Ta5VPtSb (space group Pmm2) was studied in PBEsol, where its bulk modulus B equals 214 GPa.
Y3Sc2SiTe5 (space group C2/m) (-1.6% (010) biaxial strain) was studied in r²SCAN, where its unit-cell parameter a equals 13.32 Å, its unit cell dimension b equals 6.026 Å, its c-axis lattice parameter equals 8.354 Å, its crystallographic density Dx equals 5.349 g/cm^3, its ⟨dNN⟩ equals 2.881 Å and its shortest Si nearest-neighbour distance equals 2.731 Å.
Within PBEsol, Hf2Fe7 (space group C2/m) is found to have a formation energy of -0.22 eV per atom.
Within PET-OMAD-S (machine-learned potential), In2AlBN4 (space group R3m) is found to have a formation energy of -0.26 eV per atom.
Within PBEsol, MnFeGe (space group Pmmn) is found to have an isotropic shear modulus μ (Hill approximation) of 53.88 GPa, a modulus of elasticity (Hill average) of 145.5 GPa, a Voigt-Reuss-Hill Poisson ratio ν_VRH of 0.350, an isotropic aggregate VP of 5.389 km s⁻¹, a transverse acoustic velocity vT in polycrystalline form of 2.586 km s⁻¹ and a ΘD (elastic) of 372.0 K.
BaCu2SiSe4 (space group I222) (+1.6% uniaxial strain parallel to [100]) was studied in SevenNet-0 (machine-learned potential), where its E_strain equals 1.052 meV atom⁻¹ and its stress along the uniaxial loading direction (positive for tension) equals 0.842 GPa.
Within MACE-MPA-0+D3(BJ) (machine-learned potential), CBr2Se4 (space group Pna21) (remark: doubtful: it relaxed to a cell whose proportions differ from the given one's by over 8%) is found to have a volume per atom of 29.1 Å³ per atom. In experiments on it, the volume is 26.82 Å³/atom (diffraction).
Pt5Sn2 (space group P4/mmm) was studied in HSE06 (remark: doubtful: it includes the strain energy of another functional's geometry), where its formation energy equals -0.53 eV per atom.
Within PBEsol, Ta3VNi2 (space group Fmm2) is found to have a formation energy of -0.18 eV per atom.
alpha-Si3N4 (space group P31c) (+5.4% [0001]/[11-20] shear strain) was studied in v2-sregTM, where its calculated bandgap energy equals 4.74 eV. In experiments on unstrained Si3N4 (P31c), the optical gap is 5.6 eV (powder, diffuse reflectance edge).
CsNaBr2 (space group P4/nmm) (-1.5% biaxial strain in the (001) plane) was studied in HSE06+BSE, where its n_BSE(589 nm) equals 1.837.
HfO2 (space group Pbcn) (-0.75% uniaxial strain along [001]) was studied in MS-PBEl, where its volume per atom equals 12.2 Å³ per atom. In the lab, unstrained HfO2 (P21/c) shows a volume of 11.53 Å³/atom (diffraction).
MgPd2Ag (space group Fm-3m) was studied in rSCAN, where its DOS within ~0.2 eV of EF equals 0.192 states/eV per atom and its average electron speed at the Fermi level equals 9.953 10⁵ m/s.
6R-TaS2 (space group R3m) (+1.2% [11-20]/[0001] shear strain) was studied in r2SCAN+D3(BJ), where its ⟨dNN⟩ equals 2.463 Å, its shortest Ta nearest-neighbour distance equals 2.459 Å and its longest Ta bond length in the first coordination shell equals 2.473 Å.
PtNO2F6 (space group Cmmm) (under 2 GPa) was studied in r2SCAN+D3(BJ), where its longest O bond length in the first coordination shell equals 1.130 Å and its volumetric change equals -5.749 %.
BaY2N2 (space group I4/mmm) (at the lattice parameters of BaY2O2) was studied in r²SCAN, where its DOS within ~0.2 eV of EF equals 1.052 states/eV per atom.
Within r2SCAN+rVV10, CAl4Cl6O (space group R3m) is found to have a formation energy of -1.07 eV per atom.
Pd8AuGe2 (space group C2/m) (-3% (001) biaxial strain) was studied in r²SCAN, where its unit-cell parameter a equals 13.74 Å, its unit cell dimension b equals 3.879 Å, its c-axis lattice parameter equals 6.654 Å, its crystallographic density Dx equals 11.97 g/cm^3, its ⟨dNN⟩ equals 2.511 Å and its shortest Ge nearest-neighbour distance equals 2.483 Å.
Within QSGW, PbZrO3 (space group Amm2) (+1.5% shear strain between [100] and [010]) is found to have a calculated bandgap energy of 4.37 eV.
Within PET-OMat-S (machine-learned potential), WMg6 (space group Fm-3m) is found to have an isotropic shear modulus μ (Hill approximation) of 33.08 GPa, a modulus of elasticity (Hill average) of 81.66 GPa, an elastic stiffness coefficient c11 of 77.45 GPa, an elastic stiffness coefficient c12 of 38.10 GPa, an elastic stiffness coefficient c44 of 46.86 GPa and a Voigt-Reuss-Hill Poisson ratio ν_VRH of 0.234.
Within PBEsol, PtNi2Pb4 (space group R-3m) is found to have a volume per atom of 21.1 Å³ per atom.
Within r²SCAN, Sr4CuAuAs2 (space group P4/mmm) is found to have a reciprocal of the direction-averaged inverse hole effective mass of 0.127 mₑ, an isotropic shear modulus μ (Hill approximation) of 28.06 GPa, a modulus of elasticity (Hill average) of 69.51 GPa, an elastic stiffness coefficient c11 of 79.80 GPa and an elastic stiffness coefficient c12 of 36.81 GPa.
Within r²SCAN, CuCd2ScTe4 (space group I-42m) (at the lattice parameters of CuCd2GaTe4) is found to have an elastic stiffness coefficient c33 of 64.90 GPa, an elastic stiffness coefficient c44 of 14.59 GPa, a Voigt-Reuss-Hill Poisson ratio ν_VRH of 0.411, an isotropic aggregate VP of 3.531 km s⁻¹, a transverse acoustic velocity vT in polycrystalline form of 1.370 km s⁻¹ and a ΘD (elastic) of 147.0 K.
Within PBEsol, Sc2Rh4ZnIn (space group R-3m) (remark: without LO-TO splitting) is found to have a highest Γ-point phonon frequency of 239 cm-1.
Within LDA, SrCuSe2 (space group P4/mmm) is found to have a DOS within ~0.2 eV of EF of 0.310 states/eV per atom and an average electron speed at the Fermi level of 7.072 10⁵ m/s.
Within PBEsol, RuRhNiCu (space group Cmm2) is found to have a volume per atom of 12.5 Å³ per atom.
Within PBEsol, Nb3WCo2Si4 (space group C2) is found to have a volume per atom of 13.6 Å³ per atom.
Within OFR2, W2RuPd2Si4 (space group P3m1) is found to have a volume per atom of 16.3 Å³ per atom.
Within rVV10, Sn3CdO4 (space group Amm2) is found to have a DOS within ~0.2 eV of EF of 0.043 states/eV per atom.
Within r²SCAN, CrPtPdNi (space group P2/m) (remark: not the ground state) is found to have a formation energy of -0.05 eV per atom.
Within PET-OMat-S (machine-learned potential), WCuNi6 (space group P4/mmm) is found to have an elastic stiffness coefficient c44 of 125.8 GPa, a Voigt-Reuss-Hill Poisson ratio ν_VRH of 0.312, an isotropic aggregate VP of 5.492 km s⁻¹, a transverse acoustic velocity vT in polycrystalline form of 2.870 km s⁻¹ and a ΘD (elastic) of 424.2 K.
Fe9Ge (space group C2/m) was studied in MS0, where its magnetic moment per atom equals 2.10 μ_B/atom.